Computed values

Q: What does revTPSS give for LaYAl$_{2}$O$_{6}$ in Imm2?
A: The formation energy from the elements is -3.39 eV atom⁻¹.

In the lab, GaN (P63mc) at ambient pressure shows a volume of 11.52 Å³/atom (diffraction).
Task: estimate the PET-OMAD-S (machine-learned potential) result for zinc-blende GaN in F$\bar{4}$3m (external pressure of 4.5 GPa).
Answer: mean atomic volume 11.1 Å3/atom

Task: estimate the PBEsol result for ScInO$_{3}$ in R32 (external pressure of 2 GPa).
Answer: calculated band-gap energy 2.94 eV

Task: estimate the SevenNet-0 (machine-learned potential) result for CaSrHf2O6 in P4/mmm.
Answer: incompressibility 167 GPa